Simulation summary

1. Bi2Se3, freestanding sheet, two layers, turned 180°, Se over Bi: HSE06 calculated smallest direct gap 1.011 eV
2. Zn2C2Co3Ni3 (R-3m), 1 + 1 superlattice: PBEsol density of states within about 0.4 eV of the Fermi level 0.700 states/eV per atom
3. AlN: PBEsol highest zone-centre vibration of the computed cell 715.4 cm⁻¹
4. MnCrNi2As2 (Pm), 2 + 2 superlattice: PBEsol volume 12.8 Å³ per atom
5. ordered GaTe0.5Se0.5, freestanding sheet, two layers, turned 180°, Te over a hollow: HSE06@PBE (remark: doubtful) ionization potential 5.84 eV
6. MoSe2, freestanding sheet: PBE+D3(BJ) formation energy -0.58 eV per atom
7. PbSe, freestanding sheet, two layers, parallel, Pb over Se: rVV10 (remark: doubtful) electron affinity 5.81 eV
8. α-BeCl2: PET-OMat-S+D3(BJ) (machine-learned potential) volume 21.9 Å³ per atom [observed: volume = 22.58 Å³/atom (diffraction)]
9. ordered Ta0.5Nb0.5O2F (Pmmm), 3 + 3 superlattice: PBE mean electron effective mass 0.60 electron masses
10. Sr2SeS (P4/mmm), 1 + 1 superlattice: PBE volume 29.6 Å³ per atom
11. ordered Cd0.5Zn0.5Se0.5Te0.5 (Pmm2): PBEsol lattice constant a 4.250 Å, lattice constant b 4.300 Å, lattice constant c 6.087 Å, density 5.738 g/cm³, mean distance to the nearest neighbour 2.559 Å, mean distance from Cd to its 4 nearest neighbours 2.703 Å
12. orthorhombic SiS2 (Ibam): RPBE+D3 calculated band gap 2.87 eV
13. BaSrTaSnO6 (P4/mmm), 2 + 2 superlattice: r2SCAN volume 14.2 Å³ per atom
14. CoPdNi (P3m1): PBEsol net magnetic moment 0.90 μB per atom
15. GeSSe, freestanding sheet, two layers, turned 180°, Se over Se: PBE+D3(BJ) binding energy of the two layers 0.355 J/m²
16. LiB (P6_3/mmc): PBEsol formation energy -0.13 eV per atom
17. h-ScN (P6_3/mmc): revPBE hole mass (harmonic mean over directions) 0.346 m_e
18. BInP2 (P-4m2): MS2 formation energy 0.02 eV per atom
19. ordered In0.5Ga0.5S0.5Te0.5, freestanding sheet, two layers, parallel, S over Ga: PET-OMat-S+D3(BJ) (machine-learned potential) binding energy of the two layers 0.313 J/m²
20. CdHg2Zn3S6 (Cm): r2SCAN hole mass (harmonic mean over directions) 0.324 m_e
21. Mo2S3Se (P3m1): GFN1-xTB (tight binding) (remark: doubtful: it relaxed to a cell whose proportions differ from the given one's by over 8%) mean electron effective mass 0.81 electron masses
22. Fe4CoCuNi2 (P4/mmm), 2 + 2 superlattice: PBE formation energy 0.02 eV per atom
23. BiSbSe2Te, freestanding sheet, two layers, turned 180°, Se over Se: LDA calculated band gap 0.65 eV
24. ordered In0.5Ga0.5Te, freestanding sheet, two layers, turned 180°, Te over a hollow: PBEsol+D3 (remark: doubtful) ionization potential 4.92 eV